Within r²SCAN+D3(BJ), 2H-tungsten(IV) sulfide [P6₃/mmc, No. 194] (+1.2% [11-20]/[1-100] shear strain) is found to have a harmonic mean of the directional hole effective masses of 0.643 mₑ, a strain energy Es of 0.801 meV atom⁻¹ and a shear stress component of 1.190 GPa. In experiments on WS2 (single layer, P63/mmc), the hole mass is 0.39 m_e (monolayer, film, 300 K, parabolic fit of ARPES bands).
cubic BaFeO3 [Pm-3m] (+2.4% uniaxial strain along [001]) was studied in TM, where its near-Fermi-level density of states (DOS, window half-width ≈ 0.2 eV) equals 0.232 states/eV per atom, its near-EF spin polarization equals -16.26 %, its maximum atom-resolved spin moment equals 2.964 μB, its strain energy Es equals 3.939 meV atom⁻¹ and its uniaxial stress (tension positive) equals 4.306 GPa.
HfSe3 [P21/m] (-1.5% uniaxial strain along [010]) was studied in r²SCAN+D3(BJ), where its strain energy Es equals 2.353 meV atom⁻¹ and its uniaxial stress (tension positive) equals -2.098 GPa.
Within HSE06 hybrid DFT, Fr₂TeCl₆ [Fm-3m, No. 225] (under biaxial strain of +0.8% in the (110) plane) is found to have a theoretical density of 4.022 g/cm^3, an average nearest-neighbor distance of 2.827 Å, a shortest center-to-vertex distance in the Te coordination polyhedron of 2.540 Å and a largest Te–ligand distance in the first coordination shell of 2.542 Å.
Within DFT (PBEsol), Co₂NiAl₂ [R3m, No. 160] is found to have a net magnetic moment μ of 0.37 μ_B/atom.
Within HSE06 hybrid DFT, barium aluminum niobate [Fm-3m, No. 225] (under biaxial strain of -1% in the (111) plane) is found to have a cell volume per atom of 12.4 A^3/atom.
Within MACE-MPA-0 (machine-learned potential), Ni2Cu3Au3 [P2/m] is found to have a cell volume per atom of 14.3 A^3/atom.
Ga₆S₂OSe₆ [Imm2, No. 44] was studied in DFT (PBEsol), where its cell volume per atom equals 23.1 A^3/atom.
Cs₂RuCl₂Br₄ [I4/mmm, No. 139] was studied in SevenNet-0 (machine-learned potential) (remark: doubtful: it relaxed to a cell whose proportions differ from the given one's by over 8%), where its single-crystal elastic constant C44 equals 2.49 GPa, its Hill-averaged Poisson ratio equals 0.384, its polycrystalline P-wave velocity equals 1.685 km s⁻¹, its vt (polycrystal) equals 0.731 km s⁻¹ and its Debye temperature ΘD from the average sound velocity equals 74.51 K.
hexagonal close-packed argon was studied in HSE06+D3, where its single-crystal elastic constant C33 equals 4.76 GPa, its single-crystal elastic constant C44 equals 1.07 GPa and its Hill-averaged Poisson ratio equals 0.286. Measurements on Ar (solid, Fm-3m) find a Poisson's ratio of 0.261 (76.8 K, Hill average of single-crystal elastic constants).
Within HSEsol+SOC, HfCr3Al2C2 [P3m1] is found to have a near-Fermi-level density of states (DOS, window half-width ≈ 0.2 eV) of 0.280 states/eV per atom.
antimony dioxide [C2/c, No. 15] (lattice fixed to that of BiO₂) was studied in evGW0@r²SCAN, where its calculated direct band gap equals 3.369 eV. In experiments on unstrained SbO2 (Pna21), the band gap is 3.26 eV (powder, UV-vis absorption at room temperature).